Simulation summary

spinel Cr2CdO4 by BLYP -> ΔH_f -1.86 eV per atom
tetragonal LaOCl (space group P4/nmm), on the r2SCAN structure by HSE06 with spin-orbit coupling -> computed E_g (direct) 5.64 eV
BiRbGeS4 (space group P2_1/c, monoclinic) by LDA -> lattice constant a 6.488 angstrom, b-axis length 6.632 angstrom, cell parameter along the c axis 17.401 angstrom, β angle 108.07 degrees
1T-ZrS2 by vdW-DF3-opt2 -> ΔH_f -1.64 eV per atom; vs lab value: formation enthalpy = -573 kJ/mol (powder, assessed value from the OECD NEA thermochemical review)
tetragonal InTlSe2 by r2SCAN -> bulk modulus K 28 GPa
rutile FeF2 (space group P4_2/mnm, tetragonal) by r2SCAN (remark: in its own antiferromagnetic order) -> net magnetization 0.00 μB per atom; vs lab value: FeF2 (amorphous): saturation moment per atom = 1.3 μB (film, approximate; saturated at high field, below 21 K, magnetization)
ZrSiS (space group P4/nmm, tetragonal) by revTPSS -> cell volume per atom 16.9 Å^3/atom; vs lab value: volume = 16.95 Å³/atom (diffraction)
Cr3B4 (space group Immm) by RPBE -> ΔH_f -0.44 eV per atom; vs lab value: formation enthalpy = -281.2 kJ/mol (orthorhombic, 298 K)
pyrite-type PtSb2 (space group Pa-3) by SCAN -> ΔH_f -0.62 eV per atom; vs lab value: formation enthalpy = -161 kJ/mol (at 298 K, by direct synthesis calorimetry)
Eu (space group Im-3m, cubic) by HSE06 (remark: in the listed cell's axes, as a mean over any domains of the calculated Cmme structure) -> elastic stiffness coefficient c11 18.0 GPa, elastic stiffness coefficient c12 9.59 GPa, elastic stiffness coefficient c13 9.59 GPa, elastic stiffness coefficient c33 18.0 GPa, elastic stiffness coefficient c44 16.0 GPa, elastic stiffness coefficient c66 16.0 GPa
C15 LaRu2 (space group Fd-3m) by LAK -> net magnetization 0.70 μB per atom
MgZn2-type Os2Sc by vdW-DF-cx -> cell volume per atom 16.4 Å^3/atom
filled skutterudite CeFe4P12 (space group Im-3) by r²SCAN+D4 -> lattice constant a 7.735 angstrom; vs lab value: a = 7.792 Å (filled skutterudite, X-ray diffraction)
TaKO3 (space group Pm-3m, cubic) by r²SCAN+D3 -> highest Γ-point phonon frequency including LO-TO splitting 808 cm-1
Ti3Na2O7 (space group P2_1/m, monoclinic) by PBE -> cell volume per atom 12.4 Å^3/atom; vs lab value: volume = 12.16 Å³/atom (diffraction)
pyrite-type SiAs2 (space group Pa-3) by LDA -> ΔH_f -0.02 eV per atom; vs lab value: SiAs2 (Pbam): formation enthalpy = -11.1 kJ/mol, or -0.03835 eV/atom (298 K, direct synthesis drop calorimetry)